DFT results

When rock-salt PbSe (Fm-3m) (+2.25% biaxial strain in the (001) plane) is calculated with GGA-PBEsol (remark: without LO-TO splitting), the maximum zone-center phonon frequency (no LO-TO splitting) is 55 1/cm. In experiments on unstrained PbSe (Fm-3m), the zone-centre TO phonon is 5.4 meV, or 43.6 cm⁻¹ (far-infrared reflection). We ran GGA-PBE on α-zirconium (at a pressure of 4.5 GPa) and found that its lowest optical phonon frequency at Γ (imaginary shown as negative) is 66.90 1/cm. When hexagonal lutetium gold germanide LuAuGe (P6$_3$mc) is calculated with GGA-PBEsol, the unit cell dimension a is 4.381 Å, the lattice parameter c is 7.023 Å, the mass density is 12.65 g/cm³ and the mean nearest-neighbour distance is 2.706 Å. As measured, it has a = 4.378, c = 7.114 Å (diffraction). We ran GGA-PBEsol on hexagonal niobium hafnium carbide Nb$_2$HfC (P6$_3$/mmc) and found that its atomic volume is 16 Å3/atom.